First-principles data

## PtAu (space group Pm$\bar{3}$m)
LAK results
volume per atom: 17.6 Å3/atom

## La2ScAg3 (space group P4/mmm)
r²SCAN results
volume per atom: 24.8 Å3/atom

## Mg$_{5}$STe$_{4}$ (space group R3m)
r²SCAN results
remark: doubtful: two programs disagree under PBEsol
volume per atom: 31.4 Å3/atom

## Be$_{2}$ZnCdSe$_{4}$ (space group I$\bar{4}$)
r²SCAN results
volume per atom: 21.0 Å3/atom

## PdAu$_{4}$Sn (space group C2/m), biaxial ε$_{∥}$ = +0.75%, (010) plane
LDA results
volume per atom: 17.2 Å3/atom

## Al5N2P3 (space group R3m), -1.6% uniaxial strain along [11-20]
PET-OMAD-S (machine-learned potential) results
volume per atom: 16.0 Å3/atom

## TiAuZnAl (space group Pmmm)
PET-OMat-S (machine-learned potential) results
volume per atom: 15.9 Å3/atom

## Ta2PtCu3 (space group R-3m)
PBEsol results
volume per atom: 13.9 Å3/atom

## SrNiRuSiGe (space group C222$_{1}$)
vdW-DF3-opt2 results
volume per atom: 17.7 Å3/atom

## Ca$_{8}$CdPd$_{3}$ (space group P422)
PBEsol results
volume per atom: 27.7 Å3/atom

## Cs$_{2}$Ca$_{2}$SbBi (space group P4mm)
HSE06 results
volume per atom: 44.8 Å3/atom

## Pb$_{2}$GeSn (space group Pmm2), at 3 gigapascals
PBEsol results
volume per atom: 32.5 Å3/atom

## Cu2ZnSnS3Se (space group P1), +2% uniaxial strain along [010]
r²SCAN results
volume per atom: 20.7 Å3/atom

## In$_{2}$Al$_{2}$N$_{3}$As (space group Cmm2), at 4.5 gigapascals
PBEsol results
volume per atom: 14.8 Å3/atom

## ZnAs (zinc monoarsenide) (space group P$\bar{1}$)
r²SCAN results
volume per atom: 20.8 Å3/atom
measured: ZnAs (Pbca): volume = 19.46 Å³/atom (100 K, diffraction)

## Yb$_{2}$ScInO (space group P4/mmm)
BEEF-vdW results
volume per atom: 20.6 Å3/atom

## La$_{3}$In$_{2}$ (space group Immm)
PET-OMat-S (machine-learned potential) results
volume per atom: 32.6 Å3/atom

## GaAl$_{2}$P$_{2}$Sb (space group I$\bar{4}$m2), at 2 gigapascals
SCAN results
volume per atom: 22.5 Å3/atom

## Cd2Zn2S3Te (space group P3m1)
PBEsol results
volume per atom: 23.9 Å3/atom

## Hf$_{2}$RuN$_{3}$ (space group I4/mmm)
r²SCAN results
volume per atom: 11.2 Å3/atom

## Ti$_{3}$NbAl$_{2}$N$_{2}$ (space group P3m1)
r²SCAN results
volume per atom: 13.3 Å3/atom

## BaNi3 (space group R-3m), -1% uniaxial strain along [0001]
PET-OMat-S (machine-learned potential) results
volume per atom: 19.5 Å3/atom

## CsRbS (space group F$\bar{4}$3m)
MS2 results
volume per atom: 42.2 Å3/atom

## Rh3Zn2Sb (space group P-3m1), +3% uniaxial strain along [11-20]
r²SCAN+SOC results
volume per atom: 14.7 Å3/atom

## Al$_{2}$AsSb (space group R3m)
PET-OMat-S (machine-learned potential) results
volume per atom: 26.8 Å3/atom

## TaMo5 (space group Cmmm), +2% biaxial strain in the (001) plane
EAM (force field) results
volume per atom: 16.3 Å3/atom

## NiPtAg$_{2}$O$_{4}$ (space group P2/m), ε_[010] = +3%, uniaxial
PET-OMat-S (machine-learned potential) results
volume per atom: 13.7 Å3/atom

## GeBi$_{4}$STe$_{6}$ (space group P$\bar{3}$m1)
LDA results
volume per atom: 30.3 Å3/atom

## Sb4Se4BrCl3 (space group P3m1)
PET-OMat-S+D3(BJ) (machine-learned potential) results
volume per atom: 28.4 Å3/atom

## TiNi$_{2}$Si$_{2}$ (space group I4/mmm)
HSEsol results
volume per atom: 12.4 Å3/atom

## CuCd$_{2}$GaS$_{4}$ (space group I$\bar{4}$)
HSE06 results
volume per atom: 22.0 Å3/atom

## WP$_{2}$ (tungsten diphosphide) (space group C2/m)
r²SCAN+SOC results
volume per atom: 14.7 Å3/atom
measured: volume = 14.60 Å³/atom (diffraction)